Within PBEsol, a (100) surface slab of VCo4Ga3 (about 8 Å thick ({110} on the underlying cubic axes), with Ir for the outermost Co) is found to have a density of states within about 0.2 eV of the Fermi energy of 0.526 states/eV per atom.

y-yttrium disilicate was studied in r²SCAN, where its unit-cell parameter a equals 5.038 angstrom, its cell length b equals 8.074 angstrom and its length of lattice vector c equals 7.342 angstrom. Experiment gives it a = 5.036, b = 8.065, c = 7.327 Å (single crystal, single-crystal X-ray diffraction, on the paper's own axes).

A neutral Ni vacancy in NiCu2 [P-3m1] (27-atom cell) was studied in PBEsol+DMFT, where its largest long-lived d-shell local moment in the paramagnetic state equals 0.270 μB and its largest instantaneous d-shell magnetic moment equals 1.008 μB.

Mg2Rh [I4/mmm, tetragonal] was studied in r²SCAN, where its computed energy gap equals 0.00 eV.

A Cl atom occupying a Se lattice site (ClSe) in BeAg2GeSe4 [I-4, tetragonal] (1 in 16) was studied in HSE06, where its unit-cell parameter a equals 5.930 angstrom, its length of lattice vector c equals 10.65 angstrom, its ⟨d_NN⟩ (dopant site, 4-fold coordination) equals 2.691 angstrom and its relative change in volume per atom equals 1.267 %.

Within r²SCAN, the (100) surface of Fe8Co2Si [C2/m] (13.7 Å film) is found to have a net magnetic moment μ of 2.28 μB per atom.

Within rMS-RPBEl, Ca substituting for Mo in BaMoO4 [C2/c] (1 in 4) is found to have a computed widest DOS gap near the Fermi level E_F of 1.560 eV and a computed E_gap (HOMO-LUMO) of 1.307 eV. As measured, undoped BaMoO4 (I41/a) has a band gap of 4.43 eV (Urbach fit of absorption edge).

Within HSE06, a neutral Sr vacancy (VSr) in Sr2InSn [Fm-3m, cubic] (32-atom cell) is found to have a density of states within about 0.4 eV of the Fermi energy of 0.516 states/eV per atom.

Within r²SCAN+SOC, a neutral Ir-on-Zn antisite (next to 4 Ir and 6 Zn) in SrIr4Zn8 [C2/m] (26-atom cell, from the pure elements) (remark: doubtful: it includes the strain energy of another functional's geometry) is found to have a defect formation energy of 0.56 eV.

Within r²SCAN, strontium pyrophosphate (Sr2P2O7) [C2/m, monoclinic] is found to have a V/N of 14.7 Å3/atom. When Sr2P2O7 (Pna21) is measured, the volume is 14.42 Å³/atom (diffraction).

Ga4Al3InAs6Sb2 [Cm] was studied in PBEsol+D3(BJ) (remark: doubtful: it includes the strain energy of another functional's geometry), where its energy relative to the composition-weighted average of Ga2Al2As3Sb and Ga2In2As3Sb in their Cmm2 forms equals 4.943 meV atom⁻¹.

Sc2GeTe4 [P-1, triclinic] was studied in r²SCAN, where its formation energy per atom equals -1.01 eV/atom.

Within HSE06, In substituting for Pb in AgPb2ClBr4 [C2/m] (1 in 6) (remark: doubtful: it includes the strain energy of another functional's geometry) is found to have a substitution energy E_sub of 1.14 eV.

Within r²SCAN, the Pt4Cu5(100) surface [I4/mmm, tetragonal] (11.8 Å film) is found to have a mean nearest-neighbour distance of 2.539 angstrom, a height difference between the highest and lowest nuclei in the film of 10.50 angstrom and a minimum interatomic distance of 2.464 angstrom.

YGaGe [P3m1, trigonal] was studied in PBEsol, where its C33 equals 83.51 GPa, its C44 equals 64.16 GPa, its Poisson's ratio ν_H in the Hill approximation equals 0.249, its longitudinal wave velocity of the polycrystalline aggregate equals 4.688 km s⁻¹, its v_t (polycrystal) equals 2.709 km s⁻¹ and its Debye temperature from elastic constants equals 328.4 K.

A (110) surface slab of HfPd2Sn (about 9 Å thick, with Zr for the outermost Hf) was studied in rMS-RPBEl, where its E_vac − E_F equals 3.89 eV.

Ir3InAl2 [P4/mmm, tetragonal] was studied in HSE06 (remark: doubtful: it includes the strain energy of another functional's geometry), where its formation energy per atom equals -0.85 eV/atom.

Within vdW-DF2, a neutral Ag interstitial (Ag_i) in Sr3NiAg [P-1, triclinic] (30-atom cell) is found to have a density of states within about 0.4 eV of the Fermi energy of 0.821 states/eV per atom.

A Be atom occupying a Ni lattice site (BeNi) in rhombohedral nickel carbide (1 in 24) was studied in r²SCAN, where its unit-cell parameter a equals 4.550 angstrom, its length of lattice vector c equals 12.78 angstrom, its ⟨d_NN⟩ (dopant site, 2-fold coordination) equals 1.887 angstrom and its relative change in volume per atom equals -0.461 %.

Within SCAN+rVV10, neutral Pd on the Sn site (PdSn) in Pd2CuSn [P4/mmm, tetragonal] (32-atom cell) is found to have a density of states within about 0.4 eV of the Fermi energy of 0.329 states/eV per atom.

Neutral O in an interstitial position (O_i) in TiRhCu [I4mm, tetragonal] (27-atom cell, from the pure elements) was studied in MACE-MPA-0 (machine-learned potential), where its defect formation energy equals -1.59 eV.

Within r²SCAN+D3(BJ), a P atom occupying a Se lattice site (PSe) (site 1 of 3) in Nb2Mo2S5Se3 [P1, triclinic] (1 in 6) is found to have a substitution energy E_sub of 1.48 eV.

Ta2NbSi2 [P4/mbm] was studied in PET-OMAD-S (machine-learned potential), where its compression modulus equals 193 GPa.

Within r²SCAN, the (110) surface of Ca2Ta2O7 [C2/m] (16.3 Å film) is found to have a computed minimum vertical band gap of 4.640 eV.